First-principles data

Compound & Space group & Case & measured & Functional & Remark & Result \\
\hline
BiSbSeTe₂ & #12 & ultrathin sheet, 1 layer & - & rSCAN & doubtful: it includes the strain energy of another functional's geometry & E_form -0.2 eV/atom \\
beta-indium(II) selenide & - & ultrathin sheet, 2 layers & - & PBE+D3(BJ) & doubtful & hole conductivity effective mass (directional harmonic mean) 2.389 m₀ \\
AlPO₄ (aluminum orthophosphate) & #4 & - & AlPO4 (phase not stated): optical gap 8.1 eV & HSE06@PBE & - & calculated band-gap energy 7.2 eV \\
ordered InP₀.₄As₀.₆ & #160 & (112̄0) surface plane, 8.6 Å film & InP0.4As0.6 (alloy, F-43m): band gap 0.79 eV (film, 77 K, photoluminescence) & r2SCAN & - & calculated lowest direct band-gap energy E_dir 1.250 eV \\
Mg₅ZnO₆ (magnesium zinc oxide) & #12 & In substitutional on Mg (InMg) (site 3 of 3), 1 in 10 & - & PBEsol & - & lattice constant a 15.81 Å; cell length b 3.039 Å; c lattice constant 5.252 Å; ⟨d⟩ from the doped site to its 6 NNs 2.241 Å; relative change in mean atomic volume 5.613 % \\
AgAlSSe & #9 & - & - & PBEsol & - & calculated band-gap energy 1.3 eV \\
chalcopyrite MgSiN2 & I-42d & - & MgSiN2 (Pna21): band gap 5.6 eV (X-ray emission and absorption) & LDA & - & calculated band-gap energy 3.3 eV \\
In₂GaP₃ (indium gallium phosphide) & #119 & (100) surface plane, 6.1 Å film & - & LDA & - & ionization energy 5.4 eV \\